Simulation summary

Crystal & Symmetry & Case & Functional & Result & observed \\
\hline
hcp Au & P6_3/mmc & - & PBE & a-axis length 2.913 Å; lattice parameter c 4.905 Å; ρ 18.15 g/cm³; mean nearest-neighbor separation 2.913 Å; average nearest-neighbor distance around Au (CN = 12) 2.943 Å & a = 2.9, c = 4.88 Å (diffraction); Au (native gold, Fm-3m): density 19.3 g/cm³ \\
TaSSe & - & ultrathin sheet, bilayer, parallel stacking, Se over Ta & PBE+D3(BJ) & a-axis length 3.368 Å; mean nearest-neighbor separation 2.512 Å; out-of-plane distance between the outermost atoms 9.400 Å; center-to-center interlayer distance 6.151 Å & - \\
InLiO & P4/mmm & - & PBE & a-axis length 3.027 Å; lattice parameter c 4.514 Å; ρ 5.530 g/cm³; mean nearest-neighbor separation 2.179 Å; average nearest-neighbor distance around Li (CN = 4) 2.141 Å & - \\
InAlAsP & Pmm2 & - & PBEsol & a-axis length 4.065 Å; lattice parameter b 4.092 Å; lattice parameter c 5.769 Å; ρ 4.286 g/cm³; mean nearest-neighbor separation 2.450 Å; average nearest-neighbor distance around As (CN = 4) 2.530 Å & - \\
TiCoPtCu & Pmmm & - & PBEsol & a-axis length 3.511 Å; lattice parameter b 3.711 Å; lattice parameter c 3.888 Å; ρ 11.98 g/cm³; mean nearest-neighbor separation 2.554 Å; average nearest-neighbor distance around Co (CN = 12) 2.620 Å & - \\
Ba2CuO2Te & P4/mmm & - & PBE & a-axis length 4.149 Å; lattice parameter c 7.990 Å; ρ 6.011 g/cm³; mean nearest-neighbor separation 2.564 Å; average nearest-neighbor distance around Ba (CN = 4) 2.752 Å & - \\
Bi2SeTe2 & - & ultrathin sheet, 2L, θ = 180°, Te atop Se & rev-vdW-DF2 & a-axis length 4.307 Å; mean nearest-neighbor separation 3.034 Å; out-of-plane distance between the outermost atoms 18.67 Å; center-to-center interlayer distance 11.20 Å & - \\
La2Bi & I4/mmm & - & PBEsol & a-axis length 4.626 Å; lattice parameter c 18.33 Å; ρ 8.240 g/cm³; mean nearest-neighbor separation 3.323 Å; average nearest-neighbor distance around La (CN = 5) 3.329 Å & - \\
PbCl2 & - & ultrathin sheet, bilayer, parallel stacking, Cl over Pb & rev-vdW-DF2 & a-axis length 4.345 Å; mean nearest-neighbor separation 2.921 Å; out-of-plane distance between the outermost atoms 8.617 Å; center-to-center interlayer distance 5.615 Å & - \\
CdZnSe2 & P-4m2 & - & PBE & a-axis length 4.197 Å; lattice parameter c 6.016 Å; ρ 5.260 g/cm³; mean nearest-neighbor separation 2.544 Å; average nearest-neighbor distance around Se (CN = 4) 2.584 Å & - \\
GeBi2Te4 & - & ultrathin sheet, 2L, θ = 180°, Te atop Bi & rev-vdW-DF2 & a-axis length 4.316 Å; mean nearest-neighbor separation 3.033 Å; out-of-plane distance between the outermost atoms 25.56 Å; center-to-center interlayer distance 14.25 Å & - \\
BiSbSe3 & Cc & - & PBE & a-axis length 10.88 Å; lattice parameter b 7.963 Å; lattice parameter c 7.315 Å; ρ 6.184 g/cm³; mean nearest-neighbor separation 2.718 Å; cell angle beta (conventional cell) 105.7 deg & - \\